cesium potassium chloride (CsKCl2) (space group R-3m, no. 166) by PBE → atomic volume 37.9 Å^3/atom
SnPbGe2Si16 (space group Pm, no. 6), +1.5% (001) biaxial strain by PBE → atomic volume 22.8 Å^3/atom
ω-Nb by PBEsol → atomic volume 17.8 Å^3/atom; vs experiment: Nb (Im-3m): volume 18.56 Å³/atom (diffraction)
CoPdGe2 (space group Pmn21), +3% uniaxial strain along [100] by rSCAN → atomic volume 14.5 Å^3/atom
L11 CoPt (space group R-3m, no. 166) by PBEsol → atomic volume 13.1 Å^3/atom; vs experiment: CoPt (P4/mmm): volume 13.34 Å³/atom (diffraction)
chromium manganese antimonide (CrMnSb2) (space group P-3m1, no. 164) by PBE → atomic volume 20.0 Å^3/atom
tin oxide (SnO2) (space group I-42d, no. 122) by r2SCAN+D3(BJ)-ATM → atomic volume 21.6 Å^3/atom; vs experiment: SnO2 (P42/mnm): volume 11.91 Å³/atom (diffraction)
magnesium mercury sulfide (MgHgS2) (space group R3m, no. 160) by PBEsol → atomic volume 24.0 Å^3/atom
scandium indium aluminum nitride (Sc2InAlN4) (space group R-3m, no. 166), ordered R-3m structure with 40% unlike-atom pairs by PET-MAD-S 1.6 (machine-learned potential) → atomic volume 10.9 Å^3/atom
Cu3Sn (space group P63/mmc) by PET-OMAD-S (machine-learned potential) → atomic volume 13.8 Å^3/atom; vs experiment: Cu3Sn (Cmcm): volume 14.27 Å³/atom (293 K, diffraction)
Ge2SbAlTe5 (space group P3m1), P3m1 order with 30% unlike pairs by rev-vdW-DF2 → atomic volume 28.6 Å^3/atom
tetradymite-type Sb2SeTe2 (space group R-3m) by PBE+D3(BJ) → atomic volume 29.7 Å^3/atom; vs experiment: volume 30.32 Å³/atom (302 K, diffraction)
NbZrSi2O8 (space group I-4) by PBE → atomic volume 9.8 Å^3/atom
Ga5AsSb4 (space group I-4m2, no. 119), +2% (110) biaxial strain by MACE-MPA-0 (machine-learned potential) → atomic volume 29.1 Å^3/atom
zirconium niobium nitride (Zr2NbN3) (space group Fmmm, no. 69) by PET-OMat-S (machine-learned potential) → atomic volume 11.8 Å^3/atom
strontium lead titanium oxide (Sr2PbTiO6) (space group P4mm, no. 99) by PET-MAD-S 1.6 (machine-learned potential) → atomic volume 13.9 Å^3/atom